Simulation summary

Within PET-MAD-S 1.6 (machine-learned potential), 18H-silicon carbide (P3m1, No. 156) ((11-20) biaxial strain, ε = -2%) is found to have a mean atomic volume of 10.0 Å3/atom. In the lab, unstrained SiC (R3m) shows a volume of 10.36 Å³/atom (diffraction). CuCo3 (I4/mmm, No. 139) ((110) biaxial strain, ε = -1.6%) was studied in MEAM (force field), where its mean atomic volume equals 11.2 Å3/atom. Within MACE-MPA-0 (machine-learned potential), cubic perovskite cesium lead fluoride (+2% equibiaxial strain in (001), other strain components zero) is found to have a strain energy of 5.379 meV per atom and a mean in-plane stress σ_∥ (positive = tensile) of 1.732 GPa. CoScTe (P-43m, No. 215) was studied in SevenNet-l3i5 (machine-learned potential), where its mean atomic volume equals 19.6 Å3/atom.